Computed values

| formula | symmetry | system | experimental value | method | remark | result |
|---|---|---|---|---|---|---|
| C2H12Ga2N2 | P21/c | under +2.25% shear between [001] and [010] | - | HSE06+D3 | - | calculated minimum direct band gap 6.109 eV; strain-induced change in total energy 0.069 meV atom⁻¹; σ_shear 0.185 GPa |
| C3H5N5 | P21/c | - | - | DFT-LDA | doubtful: it relaxed to a cell whose proportions differ from the given one's by over 8% | calculated minimum direct band gap 3.226 eV |
| CdKCl2Br | P4/mmm | - | - | evGW@r2SCAN | - | calculated minimum direct band gap 5.235 eV |
| NbLu3O7 | Pnma | - | NbLu3O7 (alloy, Fm-3m): band gap 3.8 eV (absorption edge in optical transmission) | HSE06 hybrid DFT | - | calculated minimum direct band gap 4.407 eV |
| Hg6PbZnSe8 | Pm | - | - | GAM | doubtful: the gap is so narrow that the bands may be crossed or inverted | calculated minimum direct band gap 0.474 eV |
| BiAsOS2 | P4/nmm | - | - | HSE06+D3(BJ) | - | calculated minimum direct band gap 0.785 eV |
| CdCs2ClI3 | Immm | - | - | TASK | - | calculated minimum direct band gap 3.358 eV |
| SnWS2Se2 | R3m | - | - | HSE06+D3(BJ) | doubtful | calculated minimum direct band gap 1.619 eV |